Calculated properties

NbTaCSi [P4/mmm] | MACE-MPA-0 (machine-learned potential) (remark: without LO-TO splitting) | maximum zone-center phonon frequency (no LO-TO splitting) 439 cm-1
W2CuAl5 [P4/mmm], (110) biaxial strain, ε = +1.6% | EAM (force field) | average volume per atom 16.5 A^3/atom
BiSbSeTe2, two-dimensional crystal | GGA-PBEsol | directionally averaged hole effective mass (harmonic mean) 0.804 m0
Sr2HfRuO6 [I4/m], -1.2% [110] uniaxial strain | GGA-PBE | average DOS within approximately ±0.2 eV of the Fermi level 0.280 states/eV per atom | electron spin polarization in an energy window around E_F -98.80 % | maximum local spin moment 1.400 Bohr magnetons | E(ε) − E(0) 1.829 meV atom⁻¹ | uniaxial stress (tension positive) -3.435 GPa
Ti2PdNiSi4 [Pm], +2.4% uniaxial strain along [001] | GGA-PBEsol | average volume per atom 13.9 A^3/atom
Al2NP [P3m1] | HSE | theoretical band gap 0.24 eV
ordered Ga0.8Al0.2P0.4As0.6 [R3m], (0001) biaxial strain, ε = +0.5% | GFN1-xTB (tight binding) | average volume per atom 23.2 A^3/atom
B1 LaS | PBE+D3(BJ) | average volume per atom 24.6 A^3/atom [measured: volume = 25.08 Å³/atom (diffraction)]
AuSn4 [Ccce], +2.4% [001] uniaxial strain | DFT-LDA | cell length a 6.450 Å | unit-cell parameter b 11.58 Å | lattice constant c 6.548 Å | density 9.125 g/cm3 | mean NN distance 2.851 Å | shortest Au nearest-neighbour distance 2.851 Å [measured: AuSn4 (Ccce): a = 6.547, b = 11.757, c = 6.496 Å (X-ray diffraction, on the paper's own axes); unstrained AuSn4 (η, PtSn4 type, Aea2): density = 9.2 g/cm³]
CuAu-ordered Ga2AsP [P-4m2], -1.5% biaxial strain in the (001) plane | PET-OMat-S+D3(BJ) (machine-learned potential) | average volume per atom 21.2 A^3/atom
ordered Sb0.5P1.5Ga [I-4m2] | SevenNet-0 (machine-learned potential) (remark: doubtful: the cell is unstable against strain in DFT) | elastic modulus C11 89.89 GPa | elastic modulus C12 38.50 GPa | elastic modulus C13 52.22 GPa | elastic modulus C33 97.91 GPa | elastic modulus C44 -3.74 GPa
PbSi4C3Ge2 [R3m] | r2SCAN+rVV10 (remark: doubtful: it includes the strain energy of another functional's geometry) | ΔH_f 0.12 eV atom⁻¹